Simulation summary

Crystal, Space group, Case, Method, Result, lab value
iridium nickel silicide IrNiSi2, -, "film, in (010) orientation,, thickness: approx. 12 Å, indexing: ordered cell, substitution: Pt for outermost Ir", RPBE, DOS within ~0.2 eV of E_F 0.419 states/eV per atom, -
Pd2Si, P-62m, "(10-10) surface, 22.4 Å film", revPBE, electron work function 4.4 eV, Pd2Si (P-62m): work function 5.1 eV
baddeleyite-type hafnium dioxide, -, -, PBE, minimum nearest-neighbour distance 2.045 Å, -
intermetallic Co2Al5, C2/m, -, PET-OMat-S (machine-learned potential), cell volume per atom 14 A^3/atom, Co2Al5 (P63/mmc): volume 13.67 Å³/atom (diffraction)